DFT results

tetragonal ZrSiO4 (I41/amd, no. 141); r2SCAN meta-GGA; static εr: 12.4; vs observed: static permittivity = 12 (zircon, ceramic, approximate value)
trigonal Se (P3221, no. 154); HSE06 hybrid DFT; static εr: 5.5; vs observed: static permittivity = 8.5 (trigonal)
trigonal (NH4)6Sb4(SO4)3F12 (P3, no. 143); HSE06 hybrid DFT; static εr: 9.9; vs observed: static permittivity = 7.6 (single crystal, along a, independent of temperature)
zinc-blende BP; revPBE; static εr: 9.2; vs observed: static permittivity = 11
scheelite-type BaWO4 (I41/a); r2SCAN+D3; static εr: 8.6; vs observed: static permittivity = 8 (ceramic, microwave frequency)
tetragonal Li2B4O7 (I41cd, no. 110); revPBE; static εr: 5.7; vs observed: static permittivity = 8.2 (single crystal, surface-wave substrate)
NaCl-type NaBr; r2SCAN0; static εr: 6.0; vs observed: static permittivity = 6.28 (tabulated)
Dy3Ga5O12 (Ia-3d); HSE06 hybrid DFT; static εr: 12.7; vs observed: static permittivity = 12.15 (ceramic, at 14.6 GHz)